Simulation summary

crystal  space group  method  result  measured
BaLa2In2S7  Pbam  RPBE  volume 26.1 Å³/atom  -
lithium azide  C2/m, No. 12  optB88-vdW  bulk modulus 39 GPa  bulk modulus 19.1 GPa (equation of state)
lorándite TlAsS2  -  HSE06+D3  theoretical band gap 2.07 eV  band gap 2.25 eV (lorandite, single crystal, polarized optical spectroscopy)
ferberite (iron tungstate)  -  PBE  energy of formation -1.77 eV/atom  formation enthalpy -1.99 eV/atom (298 K)